Computed values

spinel V2FeO4 was studied in PBEsol, where its bulk modulus B equals 192 GPa.
Within r2SCAN0, Reuss's bound, as under hydrostatic pressure, chromium(III) oxide chloride (CrOCl) (space group Pmmn, no. 59) is found to have a bulk modulus B of 14 GPa. As measured, it has a bulk modulus of 29 GPa (orthorhombic FeOCl-type layered ambient phase, single crystal, single-crystal x-ray diffraction in diamond anvil cell).
KI (space group Fm-3m) was studied in r2SCAN0, where its bulk modulus B equals 12 GPa. Experiment gives KI (Fm-3m) a bulk modulus of 11.7 GPa (NaCl structure, 298 K, adiabatic).
Within PBE0, Reuss's bound, as under hydrostatic pressure, rhombohedral diantimony tritelluride is found to have a bulk modulus B of 10 GPa. In experiments on Sb2Te3 (R-3m), the bulk modulus is 36.1 GPa (alpha, rhombohedral, powder, equation of state from earlier experiments).